Computed values

InGaAlP3 in P3m1 (on the lattice of InGaAlAs3) was studied in MACE-MPA-0 (machine-learned potential), where its elastic constant C44 equals 29.10 GPa, its Poisson's ratio (Hill average) equals 0.217, its longitudinal speed of sound in a polycrystal equals 5.256 km/s, its transverse speed of sound in a polycrystal equals 3.159 km/s and its elastic Debye temperature equals 353.8 K.
HfTi6N7 in I4/mmm, no. 139 (-2% isotropic strain within the (001) plane) was studied in PBEsol, where its volume equals 9.4 Å³ per atom.
PtAg3CuAl3 in P4mm was studied in PET-OMat-S (machine-learned potential) (remark: without LO-TO splitting), where its highest zone-center phonon frequency equals 269 cm⁻¹.
Within PET-OMAD-S (machine-learned potential), NbGe2 in Fddd, no. 70 is found to have a volume of 15.9 Å³ per atom.
Mg2LaTe3F in P-6m2 (+2.4% biaxial strain in the (0001) plane, other dimensions held) was studied in PET-MAD-S 1.6 (machine-learned potential), where its energy relative to the unstrained cell equals 13.40 meV/atom and its mean in-plane stress, positive in tension equals 3.326 GPa.
Within LDA+U, TlLiNiF4 in I4mm, no. 107 (remark: doubtful) is found to have a mean electron effective mass of 2.01 electron masses.
Within PBEsol, HfZrTi2Ge4Si4 in C2, no. 5 is found to have a shortest distance from Hf to its first shell of neighbours of 2.642 Å and a longest distance from Hf to its first shell of neighbours of 2.892 Å.
CrPtO2 in C2/m (+1% biaxial strain in the (010) plane) was studied in PBEsol, where its longest distance from O to its first shell of neighbours equals 2.019 Å and its strain normal to the (010) plane equals -0.919 %.
Within PBEsol, Ga4P3N in P-43m, no. 215 (remark: doubtful) is found to have a density of states within about 0.2 eV of the Fermi level of 0.027 states/eV per atom.
Ti3Pt3Ge2Si in P3m1, no. 156 (+0.5% isotropic strain within the (0001) plane) was studied in PBE, where its strain normal to the (0001) plane equals -0.371 %.
MgLu2O4 in I4/mmm was studied in LDA, where its lattice constant a equals 3.667 Å, its lattice constant c equals 11.29 Å, its density equals 9.590 g/cm³, its mean distance to the nearest neighbour equals 1.964 Å, its shortest distance from O to its first shell of neighbours equals 1.833 Å and its longest distance from O to its first shell of neighbours equals 2.063 Å.
PbZnI4 in R-3m, no. 166 was studied in PBE+D3(BJ), where its elastic constant C13 equals 7.83 GPa, its elastic constant C33 equals 23.01 GPa, its elastic constant C44 equals 5.54 GPa and its Poisson's ratio (Hill average) equals 0.351.
Within r2SCAN, Nb2CAs MAX phase (-1.5% isotropic strain within the (0001) plane) is found to have a strain normal to the (0001) plane of 1.361 %.
RuCu2Al in R-3m, no. 166 was studied in PET-OMat-S (machine-learned potential), where its lowest optical phonon at the zone centre (negative if imaginary) equals 92.41 cm⁻¹.
YGaO3 in C2/m, no. 12 was studied in PBE (remark: doubtful), where its hole mass (harmonic mean over directions) equals 1.957 m_e.
Mg2ZrTiO6 in P4/mmm, no. 123 was studied in SevenNet-l3i5 (machine-learned potential), where its elastic constant C44 equals 45.15 GPa.
Within PET-OMAD-S (machine-learned potential), Hf2ZrTiSi4 in Pm, no. 6 is found to have a lowest optical phonon at the zone centre (negative if imaginary) of 113.6 cm⁻¹.
CdS in Cmc21 was studied in PBEsol (remark: doubtful), where its formation energy equals -0.62 eV per atom. As measured, CdS (hexagonal, P63mc) has a formation enthalpy of -161.9 kJ/mol.
Ge2Sn2S3Se in Pm, no. 6 (at 6 gigapascals) was studied in PBEsol, where its volume equals 20.2 Å³ per atom.
Zn2TeSe in P-4m2, no. 115 (+0.5% isotropic strain within the (100) plane) was studied in PBEsol+SOC, where its theoretical band gap equals 0.48 eV. In experiments on unstrained ZnSe0.5Te0.5 (alloy, F-43m), the band gap is 2.12 eV.
Within PBEsol, D03-ordered Fe3Al (at 10 gigapascals) (remark: doubtful: the average over energy may be far from the value at the Fermi level itself, and can even change the other way) is found to have a density of states within about 0.2 eV of the Fermi level of 0.958 states/eV per atom and a spin polarisation near the Fermi level of -9.59 %.
CaZrTa2O8 in C2, no. 5 (-0.5% isotropic strain within the (100) plane) was studied in PBEsol, where its volume equals 11.5 Å³ per atom.
CrTiN2 in P6_3/mmc, no. 194 (fixed CrMoN2 cell) was studied in PBEsol, where its density of states within about 0.2 eV of the Fermi level equals 0.766 states/eV per atom, its spin polarisation near the Fermi level equals -24.99 % and its largest spin moment on one atom equals 0.240 μB.
GaN (+1% isotropic strain within the (0001) plane) was studied in PBEsol, where its lattice constant a equals 3.214 Å, its lattice constant c equals 5.159 Å, its density equals 6.027 g/cm³, its mean distance to the nearest neighbour equals 1.956 Å, its shortest distance from Ga to its first shell of neighbours equals 1.956 Å and its longest distance from Ga to its first shell of neighbours equals 1.957 Å. In the lab, unstrained GaN (wurtzite, P63mc) shows a = 3.188, c = 5.183 Å and a density of 6.15 g/cm³ (300 K).